Computed values

## NbSSe, isolated sheet
PET-OMAD-S (machine-learned potential) results
remark: without LO-TO splitting
highest zone-center phonon: 357 cm⁻¹

## hexagonal close-packed Ti
PBE results
remark: without LO-TO splitting
highest zone-center phonon: 184 cm⁻¹

## zincblende AlAs [F-43m], (001) plane strained biaxially by -3%
PET-OMat-S (machine-learned potential) results
remark: without LO-TO splitting
highest zone-center phonon: 364 cm⁻¹
observed: unstrained AlAs (zinc blende, F-43m): highest zone-centre phonon = 363 cm⁻¹ (Raman)

## MoMg2N2Br [P-6m2]
PET-MAD-S 1.6 (machine-learned potential) results
remark: without LO-TO splitting
highest zone-center phonon: 633 cm⁻¹